First-principles data

Ba$_3$Mn$_2$S$_6$ (I4/mmm), spins alternating (110) planes
functional: DFT-HSE06
computed band gap: 0.00 eV

C$_3$Ge$_5$Si$_7$Ta (R3m)
functional: PET-MAD-S 1.6 (machine-learned potential)
Voigt–Reuss–Hill shear modulus: 54.40 GPa
Young's modulus E in the Hill approximation: 140.1 GPa
elastic tensor component C$_{11}$: 175.4 GPa
elastic tensor component C$_{12}$: 63.89 GPa
elastic tensor component C$_{13}$: 69.60 GPa
elastic tensor component C$_{33}$: 241.5 GPa

In$_3$Sb$_2$Sc$_3$Te$_4$ (P$\bar{1}$)
functional: DFT-r2SCAN
ΔE$_f$: -0.80 eV atom⁻¹

C$_8$H$_8$OS$_2$ (P$\bar{1}$), +1.5% biaxial strain in the (001) plane, other dimensions held
functional: rVV10
remark: doubtful
reciprocal of the direction-averaged inverse hole effective mass: 5.411 m₀

Ta6Pd7 (R-3m)
functional: PET-OMat-S (machine-learned potential)
min. optical phonon freq. at Γ (imag. as negative): 40.35 cm^-1

Au$_2$U (P6/mmm)
functional: DFT-HSE06
remark: not the ground state; doubtful: it relaxed to a cell whose proportions differ from the given one's by over 8%
DOS within ~0.2 eV of E$_F$: 0.444 states/eV per atom
spin polarization near the Fermi level: -6.03 %
maximum local spin moment: 2.208 μB
observed: ordered moment = 1 μB (for U, 2 K, magnetometry and neutron diffraction)

Co$_7$Ti (Fm$\bar{3}$m)
functional: DFT-PBEsol
polycrystalline longitudinal sound velocity: 6.314 km s⁻¹
polycrystalline transverse sound velocity: 3.391 km s⁻¹
Θ$_D$ (elastic): 511.2 K

ordered Ti$_3$Te$_{0.5}$S$_{0.5}$ (Amm2), Amm2 order with 67% unlike pairs
functional: MS1
remark: doubtful: it includes the strain energy of another functional's geometry
ΔE$_f$: -0.57 eV atom⁻¹

ordered ScAs$_{0.5}$Sb$_{0.5}$ (R$\bar{3}$m), -0.75% biaxial strain in the (10-10) plane
functional: DFT-r2SCAN
lattice parameter c: 19.75 Å
ρ: 5.233 g cm⁻³
average nearest-neighbor distance: 2.791 Å
minimum first-shell distance around Sb: 2.911 Å
longest center-to-vertex distance in the Sb coordination polyhedron: 2.919 Å
strain perpendicular to the (10$\bar{1}$0) plane: 0.594 %

Y2Au2ZnHg2 (P-1), P-1 order with 25% unlike pairs
functional: PET-MAD-S 1.6 (machine-learned potential)
cell volume per atom: 21.7 Å³ per atom

Bi$_2$CoFeO$_8$ (Cmmm), at 1.5 GPa
functional: DFT-PBEsol
optical reflectivity at a wavelength of 589 nm: 41.45 %
n(589 nm): 2.491
k (589 nm): 2.198
n(193 nm): 1.513
k (193 nm): 1.256

CoMg$_5$S$_6$ (C2/m)
functional: DFT-r2SCAN
ρ: 3.026 g cm⁻³
average nearest-neighbor distance: 2.541 Å
lattice parameter along the a axis: 6.305 Å
cell length b: 10.92 Å
lattice parameter c: 6.302 Å
lattice parameter β (conventional cell): 109.5 degrees

In3GaAs3P (P4/mmm), -1.2% biaxial strain in the (001) plane
functional: DFT-PBEsol
cell volume per atom: 20.7 Å³ per atom

Ge-I
functional: GFN1-xTB (tight binding)
K$_0$: 69 GPa
observed: bulk modulus = 77.2 GPa (diamond, 298 K)

In$_2$Se$_5$ (Cc), -3% uniaxial strain along [100], other dimensions held
functional: rev-vdW-DF2
reciprocal of the direction-averaged inverse hole effective mass: 0.934 m₀
E$_{strained}$ − E$_{unstrained}$: 4.381 meV atom⁻¹
uniaxial normal stress (compression negative): -1.710 GPa

PdAgZnAl (F-43m)
functional: DFT-HSE06
min. optical phonon freq. at Γ (imag. as negative): 111.2 cm^-1

Ta8Ni3Pt (I4/m)
functional: DFT-PBEsol
cell volume per atom: 15.8 Å³ per atom

MgC2 (P42/mnm), +1.5% biaxial strain in the (110) plane
functional: rSCAN
computed E$_g$ (direct): 3.320 eV

BiLaNa$_2$S$_4$ (P$\bar{1}$), -3% uniaxial strain along [001]
functional: DFT-PBEsol
cell volume per atom: 23.7 Å³ per atom

Cu$_3$O$_5$Sr$_2$ (Immm), -2.25% biaxial strain in the (001) plane, other dimensions held
functional: DFT-PBEsol
DOS within ~0.2 eV of E$_F$: 0.454 states/eV per atom
mean biaxial stress (tension positive): -7.473 GPa

ordered Ta$_{1.5}$Nb$_{1.5}$In (I4mm)
functional: SOGGA
ΔE$_f$: -0.03 eV atom⁻¹

CuPd$_2$Sn (P4/mmm), at 2 GPa
functional: DFT-PBEsol
cell volume per atom: 14.9 Å³ per atom

SSe$_3$Te$_2$Ti$_3$ (P3m1)
functional: PET-OMAD-S (machine-learned potential)
remark: doubtful: it includes the strain energy of another functional's geometry
ΔE$_f$: -1.04 eV atom⁻¹

Ag$_2$S$_4$SnSr (I222), -1.6% uniaxial strain along [010]
functional: BLYP
cell volume per atom: 27.5 Å³ per atom

As$_2$CaGe (I$\bar{4}$2d), at 0.5 GPa
functional: DFT-HSE06
computed band gap: 1.06 eV

GaInO$_4$Zn (R3m), +4.5% shear strain between [11-20] and [1-100]
functional: mBJ
average electron effective mass: 0.33 m₀
observed: unstrained GaInO4Zn (amorphous): electron mass = 0.34 m_e

NpP (Fm$\bar{3}$m)
functional: AM05
magnetic moment per atom: 1.74 μB/atom

MgLi2SiTe4 (I-42m, tetragonal)
functional: DFT-PBEsol
cell volume per atom: 29.6 Å³ per atom

Ca$_2$O$_4$Pt (Cmmm)
functional: DFT (LDA)
remark: doubtful: it includes the strain energy of another functional's geometry
ΔE$_f$: -2.34 eV atom⁻¹

Mo2AlN (P63/mmc), -1% biaxial strain in the (11-20) plane
functional: WC
DOS within ~0.2 eV of E$_F$: 0.746 states/eV per atom

Pd9Ni2S (P4/mmm)
functional: DFT-PBEsol
DOS within ~0.4 eV of E$_F$: 1.476 states/eV per atom
spin polarization near the Fermi level: -31.37 %
maximum local spin moment: 0.824 μB

ordered LuTe$_{0.5}$S$_{0.5}$ (P6$_3$/mmc)
functional: DFT-PBEsol
K$_0$: 90 GPa